AlBe2SbO6 (C2, No. 5) / r²SCAN / formation enthalpy: -2.5 eV atom⁻¹
La8Ni4Al4I3 (P-6m2) / PBE / formation enthalpy: -0.6 eV atom⁻¹
FeZr2Sc6 (I4/mmm, No. 139) / PBEsol / formation enthalpy: 0.0 eV atom⁻¹
ordered RbI0.25Br0.75 (Pm-3m, No. 221) / rev-vdW-DF2 / formation enthalpy: -1.7 eV atom⁻¹
MgSrGe (Pnma, No. 62) / PBE / formation enthalpy: -0.5 eV atom⁻¹
CuNiCo3Y (P-6m2, No. 187) / r²SCAN / formation enthalpy: -0.1 eV atom⁻¹
AlBe4Fe (F-43m, No. 216), NSP calculation / r²SCAN / formation enthalpy: -0.2 eV atom⁻¹
Be3AgS4 (P-4m2, No. 115) / r2SCAN+rVV10 / formation enthalpy: -0.9 eV atom⁻¹
mercury telluride (I4_1/amd, No. 141) / r2SCAN+D4 / formation enthalpy: 0.1 eV atom⁻¹ [experimental value: HgTe (F-43m): formation enthalpy = -7.6 kcal/mol (298 K)]
Cs2AgYI6 (Fm-3m) / r²SCAN / formation enthalpy: -1.4 eV atom⁻¹
Zn2Mn2KAs3 (P4mm, No. 99) / r²SCAN / formation enthalpy: -0.5 eV atom⁻¹
LuNaSe2 (R-3m, No. 166) / r2SCAN+rVV10 / formation enthalpy: -1.9 eV atom⁻¹
thiospinel Co2ZnS4 / r²SCAN / formation enthalpy: -0.6 eV atom⁻¹
PbFCl-type europium oxychloride / r2SCAN+rVV10 / formation enthalpy: -3.0 eV atom⁻¹ [experimental value: formation enthalpy = -903.4 kJ/mol (solution calorimetry in 1.000 N HCl)]
Tl2TcI6 (Fm-3m) / r2SCAN+rVV10 / formation enthalpy: -0.4 eV atom⁻¹
scheelite-type OsKO4 / r2SCAN+rVV10 / formation enthalpy: -1.4 eV atom⁻¹
BaAgSn (P63/mmc) / r²SCAN / formation enthalpy: -0.5 eV atom⁻¹
Ga2(HPO3)3·H2O (P1, No. 1) / PBE / formation enthalpy: -1.5 eV atom⁻¹
manganese thiochromite (C2/m, No. 12) / r²SCAN / formation enthalpy: -1.1 eV atom⁻¹
CuZr2NbS6 (P312) / r2SCAN+rVV10 / formation enthalpy: -1.4 eV atom⁻¹
FeMn2VP4 (Cc, No. 9) / r²SCAN / formation enthalpy: -0.6 eV atom⁻¹
RuPr2NaO6 (P2_1/c, No. 14) / r²SCAN / formation enthalpy: -2.6 eV atom⁻¹
TaLi2N2F (Pmmn, No. 59) / r²SCAN / formation enthalpy: -1.9 eV atom⁻¹
Be3Re (P6_3/mmc, No. 194) / PBE / formation enthalpy: -0.1 eV atom⁻¹